antifluorite magnesium plumbide, [001] axis strained by +3%, remaining dimensions unchanged | PET-OMat-S (machine-learned potential) | strain energy Es 4.586 meV atom⁻¹ | longitudinal stress in uniaxial tension (+) or compression (−) 1.684 GPa
lithium hexafluoroarsenate (R-3), applied [11-20]–[1-100] shear of +3.38% | DFT (PBEsol) | frequency of the lowest Γ-point optical mode (negative values denote imaginary frequencies) 80.76 1/cm | average electronic part of the relative permittivity 2.059 | orientationally averaged refractive index in the long-wavelength limit 1.435
ordered CdS0.75Se0.25 (P3m1), at a pressure of 8 GPa | DFT (PBE) | relative volume variation -11.30 %
Be2AsI (P3m1) | GW (G0W0@PBE) | computed VBM–CBM gap 2.21 eV
SnTaHfS6 (P3m1), at a pressure of 1 GPa | PBE+D3(BJ) | D(E) averaged from about 0.2 eV below to about 0.2 eV above EF 0.253 states/eV per atom
CuCs2AsBr6 (P4/mmm) | PET-OMAD-S (machine-learned potential) | E_form -1.06 eV/atom
GaAlIn2N2As2 (Fmm2) | MACE-MPA-0 (machine-learned potential) (remark: doubtful: it relaxed to a cell whose proportions differ from the given one's by over 8%) | E_form -0.20 eV/atom
GeSi3O8 (C2), -2% biaxial strain in the (100) plane | rigid-ion Morse (force field) | V/N 13.9 Å³ per atom
manganese phosphorus trisulfide (C2/m), +1.5% strain applied along the [010] axis | rev-vdW-DF2 (remark: doubtful) | electron band mass 1.82 mₑ
TaRuBa2O6 (Fm-3m) | r2SCAN meta-GGA (remark: doubtful: it includes the strain energy of another functional's geometry) | E_form -2.75 eV/atom
Ge (Ia-3), at 8 GPa | CHGNet 0.3.0 (machine-learned potential) | enthalpy difference with respect to the cubic diamond structure -95.07 meV atom⁻¹
ReWS2Te2 (P-6m2) | r²SCAN+D3(BJ) | calculated density 8.828 g/cm³ | average distance from each atom to its closest neighbor 2.556 Å | cell length a 3.396 Å | lattice parameter c 12.98 Å | mean distance between the tungsten site and the 6 closest atoms 2.700 Å
Hf3Ca3Ge2C2 (P-4m2) | PET-MAD-S 1.6 (machine-learned potential) | bulk modulus B0 94 GPa
In2CdGeO6 (P-6m2) | DFT (PBE) (remark: doubtful) | shortest Ge–neighbor distance in the first coordination shell 1.802 Å
zirconia (Pca21), -0.8% strain applied along the [001] axis | r²SCAN+rVV10 | V/N 11.3 Å³ per atom [expt.: unstrained ZrO2 (Pca21): volume 11.28 Å³/atom (diffraction)]
GeTi2O6 (C222) | MACE-MPA-0 (machine-learned potential) | frequency of the lowest Γ-point optical mode (negative values denote imaginary frequencies) -50.59 1/cm
Ti2CaBaO6 (P4mm), -1% equibiaxial strain in (001) | DFT (PBE) | V/N 13.3 Å³ per atom
Ga8Cd3 (Immm) | PET-OMat-S (machine-learned potential) | frequency of the lowest Γ-point optical mode (negative values denote imaginary frequencies) -51.76 1/cm
NbTaCN (P3m1), -3.6% equibiaxial strain in (10-10) | DFT (PBEsol) | V/N 13.1 Å³ per atom
Fe3TeO6 (R-3) | CHGNet 0.3.0 (machine-learned potential) (remark: not the ground state; doubtful: it relaxed to a cell whose proportions differ from the given one's by over 8%) | modulus of rigidity (Hill average) 25.53 GPa | VRH Young's modulus 70.96 GPa | C11 145.4 GPa | C12 88.57 GPa | C13 90.55 GPa | C33 133.6 GPa
orthorhombic lanthanum titanium trioxide | DFT-LDA | D(E) averaged from about 0.4 eV below to about 0.4 eV above EF 0.411 states/eV per atom
Sn2S2SeTe (P3m1), P3m1 order with 30% unlike pairs | PBEsol+D3 | D(E) averaged from about 0.4 eV below to about 0.4 eV above EF 0.253 states/eV per atom
HfZrGeTiO8 (I-4) | SevenNet-0 (machine-learned potential) | modulus of rigidity (Hill average) 56.66 GPa | VRH Young's modulus 155.5 GPa | C11 345.1 GPa | C12 167.7 GPa | C13 127.8 GPa | C33 298.8 GPa
ordered In0.5Ga0.5O (R3m) | rev-vdW-DF2 | E_form -1.43 eV/atom
Sr3Zr3In2N2 (P-4m2) | DFT (PBE) (remark: doubtful: it includes the strain energy of another functional's geometry) | E_form -0.50 eV/atom
AlNiCoCu (F-43m) | PET-OMat-S (machine-learned potential) (remark: not the ground state) | V/N 11.6 Å³ per atom
silicon diselenide (P3121), +1% equibiaxial strain in (0001) | DFT (PBEsol) | strain energy Es 0.606 meV atom⁻¹ | mean in-plane normal stress in the tension-positive convention 0.582 GPa
PbSiCSn (P3m1) | rev-vdW-DF2 | E_form 0.52 eV/atom
Y4AsO4Cl (P2/m), -0.5% strain applied along the [010] axis | r2SCAN meta-GGA | cell length a 6.618 Å | length of lattice vector b 3.820 Å | lattice parameter c 6.790 Å | calculated density 5.127 g/cm³ | average distance from each atom to its closest neighbor 2.377 Å | shortest Y–neighbor distance in the first coordination shell 2.227 Å
Ta4ZrC5 (R-3m), +3% equibiaxial strain in (0001) | PET-OMAD-S (machine-learned potential) | V/N 11.6 Å³ per atom
ordered Si2.5Ge0.5C2 (Imm2), -3% strain applied along the [010] axis | DFT (PBEsol) | D(E) averaged from about 0.2 eV below to about 0.2 eV above EF 0.088 states/eV per atom | strain energy Es 9.516 meV atom⁻¹ | longitudinal stress in uniaxial tension (+) or compression (−) -8.816 GPa
LaYAl2O6 (R32), +2.4% uniaxial strain along [11-20] | r²SCAN+D3(BJ) (remark: without LO-TO splitting) | maximum zone-center phonon frequency (no LO-TO splitting) 764 1/cm